Crystal & Space group & System & Theory & Atomic volume [Å³ per atom] & experiment \\
\hline
Pb2SiN2Cl2 & C2/m & under 4 GPa pressure & DFT-LDA & 17.6 & - \\
FePd2Pt & Pmmm & ε_[010] = +1.6%, uniaxial & SevenNet-l3i5 (machine-learned potential) & 14.7 & - \\
Ag2V3S6Te & P-62m & ε_[1-100] = +2.4%, uniaxial & PET-OMat-S (machine-learned potential) & 18.2 & unstrained Ag2V3S6Te (P-62m): volume = 17.74 Å³/atom (293 K, diffraction) \\
Sr2SbF & P4/mmm & - & GGA-PBE & 30.3 & - \\